First-principles data

According to AM05, tetragonal WO3 (P4/ncc) (+3% uniaxial strain along [110]) has a volume of 14.1 Å³/atom. In the lab, unstrained WO3 (P4/ncc) shows a volume of 13.74 Å³/atom (diffraction).

According to PBEsol, LaYPtPd (F-43m, no. 216) has an elastic constant C44 of 20.31 GPa, a Drude plasma energy (mean over directions) of 5.497 eV, a resistivity times mean free path, ρλ (mean over directions) of 10.10 10⁻¹⁶ Ω m², a Poisson's ratio (Hill average) of 0.387, a longitudinal speed of sound in a polycrystal of 3.614 km/s and a transverse speed of sound in a polycrystal of 1.554 km/s.

According to r²SCAN, n = 3 Ruddlesden–Popper Sr4Ti3O10 ((110) biaxial strain, ε = +0.8%) (remark: without LO-TO splitting) has a highest zone-center phonon frequency of 716 cm-1.

According to MACE-MPA-0 (machine-learned potential), Hg2STe (R3m) has a volume of 32.1 Å³/atom.

At the PET-MAD-S 1.6 (machine-learned potential) level, IrPdCuGa (F-43m, no. 216) shows a longitudinal speed of sound in a polycrystal of 4.683 km/s, a transverse speed of sound in a polycrystal of 2.203 km/s and an elastic Debye temperature of 311.0 K.

At the r2SCAN+D3(BJ) level, MgTe (R-3m, no. 166) shows a volume of 32.8 Å³/atom. When MgTe (P63mc) is measured, the volume is 33.00 Å³/atom (diffraction).

At the MACE-MPA-0 (machine-learned potential) level, ordered Hf0.5Ti0.5Mo3 (Cmmm, no. 65) shows a formation energy of -0.07 eV/atom.

According to HSE06, BeAgVO4 (I-4, no. 82) has a calculated band gap of 3.87 eV.

According to r²SCAN, Zn2OS (I-42d, no. 122) has a hole mass (harmonic mean over directions) of 0.551 m_e.

At the r²SCAN level, Ni5Sb (Cmmm) shows a lattice constant a of 3.676 Å, a lattice constant b of 10.57 Å, a lattice constant c of 3.648 Å, a density of 9.726 g/cm³, a mean distance to the nearest neighbour of 2.496 Å and a mean distance from Sb to its 12 nearest neighbours of 2.585 Å.

At the PBEsol level, Sc4InN5 (Immm) (remark: without LO-TO splitting) shows a highest zone-center phonon frequency of 622 cm-1.

At the SevenNet-0 (machine-learned potential) level, VCu2 (P6/mmm) shows a volume of 12.2 Å³/atom.

At the HSE06+BSE level, PbBrI (R-3m, no. 166) shows a refractive index at 589 nm with excitons of 2.641.

At the HISS level, Ra2SrCaBr8 (C2/m) (+3% uniaxial strain along [010], other dimensions held) shows a calculated band gap of 5.49 eV.

At the PBEsol level, CaZnOS (P63mc, no. 186) (-1.5% axial strain in the [11-20] direction) shows an energy relative to the unstrained cell of 1.240 meV/atom and a uniaxial stress, positive in tension of -1.573 GPa.

At the HSE06 level, YZrSn2 (Pm) shows a density of states within about 0.4 eV of the Fermi level of 0.354 states/eV per atom and a highest zone-centre vibration of the computed cell of 212.8 cm⁻¹.